With PBEsol, we obtain for YScCu2Ga2 in P-3m1, No. 164 (at 6 GPa) a volume of 16.4 Å^3/atom.

With HSE06+D3(BJ), we obtain for CdHg2S3 in P1 a volume of 22.0 Å^3/atom.

With LDA, we obtain for SrCO3 in R3m, No. 160 (+1.5% uniaxial strain along [0001]) a volume of 12.1 Å^3/atom. Experimentally, unstrained SrCO3 (Pnma) has a volume of 12.84 Å³/atom (diffraction).

Calculations on PdInSb in P3m1, No. 156 with PBEsol yield a volume of 21.5 Å^3/atom.

Calculations on GaAl2BAs4 in P3m1, No. 156 with rev-vdW-DF2 yield a volume of 21.3 Å^3/atom.

Calculations on LaIr2P2 in I4/mmm, No. 139 (at 6 GPa) with r2SCAN yield a volume of 17.4 Å^3/atom.

With PBEsol+D3, we obtain for Sr2HgP2 in I4/mmm, No. 139 a volume of 29.6 Å^3/atom.

With PBEsol, we obtain for ZrNiP in P6_3/mmc, No. 194 a volume of 14.4 Å^3/atom.

With HSE06, we obtain for PtRhB2 in I-4m2 (at 1.5 GPa) a volume of 13.2 Å^3/atom.

With MACE-MPA-0 (machine-learned potential), we obtain for ScAl2 in P6/mmm a volume of 18.3 Å^3/atom.

Calculations on GeH3Cl in Cmc2_1, No. 36 (at 1.5 GPa) with HSE06+D3 yield a volume of 14.6 Å^3/atom.

With r2SCAN, we obtain for Mg3Y2Mn in P4/mmm, No. 123 (remark: doubtful: it relaxed to a cell whose proportions differ from the given one's by over 8%) a volume of 24.7 Å^3/atom.

Calculations on AgInTeSe in I2_12_12_1, No. 24 with r2SCAN+D3(BJ) yield a volume of 30.4 Å^3/atom.

Calculations on Pt2CuAs in Fm-3m, No. 225 with HSE06 yield a volume of 14.6 Å^3/atom.

With LDA, we obtain for Hg2Br3I in Cm, No. 8 (at 2 GPa) (remark: doubtful) a volume of 27.3 Å^3/atom.

With r2SCAN, we obtain for rhombohedral Al4C3 in R-3m (+1% uniaxial strain along [11-20]) a volume of 11.5 Å^3/atom. In the lab, unstrained Al4C3 (R-3m) shows a volume of 11.42 Å³/atom (diffraction).

Calculations on MnCo2Ni2 in C2/m, No. 12 with MEAM (force field) yield a volume of 11.2 Å^3/atom.

With r2SCAN+rVV10, we obtain for Cs2TiBr6 in Fm-3m, No. 225 a volume of 33.4 Å^3/atom.

Calculations on KNa2Au3As2 in R-3m, No. 166 with N12-SX yield a volume of 24.4 Å^3/atom.

Calculations on Ti3Ir2PdGaAl2 in Amm2, No. 38 with GAM (remark: doubtful: it relaxed to a cell whose proportions differ from the given one's by over 8%) yield a volume of 15.2 Å^3/atom.

Calculations on Sn5S3Se2 in R-3m with PET-MAD-S 1.6 (machine-learned potential) yield a volume of 25.8 Å^3/atom.

Calculations on InGaP2 in P-4m2, No. 115 (3 + 3 superlattice) with PET-OMAD-S (machine-learned potential) yield a volume of 22.7 Å^3/atom.

With rVV10, we obtain for AlGaSSe2 in R3m a volume of 22.8 Å^3/atom.

With r2SCAN, we obtain for Sr4TeS3 in Pm-3m, No. 221 a volume of 30.4 Å^3/atom.